Calculated properties

[r²SCAN] zinc-blende SZn in F-43m, titanium at the zinc position, substituted fraction x = 1/16: substitution energy = 0.05 eV
[HSE06] Cl6Cs2LiRh in P-3m1, sulfur at the chlorine position, substituted fraction x = 1/18: calculated widest gap near the Fermi level = 1.747 eV, calculated gap between filled and empty levels = 1.747 eV, net spin moment of the cell = 1 μB, largest spin moment on one atom = 0.525 μB
[HSE06] cuprite Cu2O(311) surface, 5.1 Å thick: electron affinity = 4.06 eV; vs experiment: Cu2O (cuprite, Pn-3m): electron affinity 3.1 eV (300 K, approximate value)
[PBEsol+DMFT] Al4MnNi2 in R-3m, neutral manganese monovacancy, 28-atom host supercell: largest lasting moment of a d shell in the paramagnet = 2.196 μB, largest instantaneous moment of a d shell = 2.713 μB
[GW (G0W0 from r²SCAN)] Sn3O4 in P21/c, Si substituting for Sn (3-fold site), 1 in 12: calculated widest gap near the Fermi level = 2.075 eV, calculated gap between filled and empty levels = 2.075 eV; vs experiment: Sn3O4 (P21/c): band gap 2.46 eV (powder, nanostructure, UV-vis diffuse reflectance)
[r²SCAN-L] AgF3K(100) surface in Pnma, 12.3 Å thick: density of states within about 0.2 eV of the Fermi level = 0.251 states/eV per atom
[PBEsol] Ba3ScNb2O9 in P-3m1: lattice constant a = 5.780 Å, lattice constant c = 7.082 Å
[r²SCAN] Nb3Ni5Sb5 in P1, titanium at the niobium position (site 1 of 2), substituted fraction x = 1/6: lattice constant a = 5.923 Å, lattice constant b = 7.168 Å, lattice constant c = 7.195 Å, mean distance from the doped site to its 4 nearest neighbours = 2.479 Å, change in volume per atom = -0.320 %
[MN15-L] AlInMg in I4mm, neutral aluminum monovacancy, 27-atom host supercell: density of states within about 0.4 eV of the Fermi level = 0.412 states/eV per atom
[HISS+SOC] HfMoNiTi(110) surface in P4mm, 4.5 Å thick: work function = 4.14 eV
[HSE06] AuPt5(110) surface in P4/mmm, 3.9 Å thick (remark: doubtful: it includes the strain energy of another functional's geometry): surface energy = 1.89 J/m²
[DD-RSH-CAM] SrZnO2 in P3121: calculated widest gap near the Fermi level = 5.531 eV, calculated gap between filled and empty levels = 5.531 eV; vs experiment: SrZnO2 (Pnma): band gap 3.95 eV (nanostructure, optical absorption edge)
[LDA] SrPtWO6 in P312: calculated band gap = 1.81 eV
[r²SCAN] CTi2V(11-20) surface in P63/mmc, 7.3 Å thick: mean distance to the nearest neighbour = 2.108 Å, distance between the film's outermost nuclei = 6.026 Å, shortest distance between two atoms = 2.000 Å
[LDA] MnS4Sb2 in P-1, bromine at the sulfur position (site 2 of 4), substituted fraction x = 1/16 (remark: not the ground state; doubtful: the moment doesn't fit the electron count, so bands are partly filled on this k-mesh): calculated gap between filled and empty levels = 0.000 eV, calculated widest gap near the Fermi level = 0.308 eV; vs experiment: undoped MnS4Sb2 (phase not stated): band gap 1.0 eV (600 to 750 K, thermal gap, electrical conductivity)
[PBEsol] Ir5Mn in Cmmm: lowest optical phonon at the zone centre (negative if imaginary) = 123.1 cm⁻¹
[PET-OMat-S (machine-learned potential)] Al5Co5Ni2 in C2, neutral cobalt on the nickel site, 36-atom host supercell, chemical potentials taken from the elemental phases: formation energy = 0.23 eV
[r²SCAN] NPtSbSr2 in P4/mmm, calcium at the strontium position, substituted fraction x = 1/12: lattice constant a = 5.692 Å, lattice constant c = 3.765 Å, mean distance from the doped site to its 2 nearest neighbours = 2.799 Å, change in volume per atom = -0.902 %
[vdW-DF2] ClZr, freestanding sheet: density of states within about 0.4 eV of the Fermi level = 0.468 states/eV per atom
[r²SCAN+D3(BJ)-ATM] TaSnS3Se in P3m1, P substituting for S (site 2 of 3), 1 in 12 (remark: doubtful): substitution energy = 2.04 eV
[HSE06+D3] HfI6Na2 in R-3, freestanding sheet, layer count 1: cleavage energy = 0.12 J/m²
[PBEsol] Cr2Mo(10-10) surface in P63/mmc, 8.2 Å thick: work function = 4.54 eV
[r²SCAN] Ba2IrO6Sc in Fm-3m: lattice constant a = 8.145 Å; vs experiment: a = 8.139 Å (3 K, neutron powder diffraction)
[r²SCAN] zircon (O4SiZr), rhodium at the silicon position, substituted fraction x = 1/6: calculated widest gap near the Fermi level = 1.329 eV, calculated gap between filled and empty levels = 1.135 eV; vs experiment: undoped O4SiZr (body-centred tetragonal, I41/amd): band gap 6.5 eV (approximate experimental value)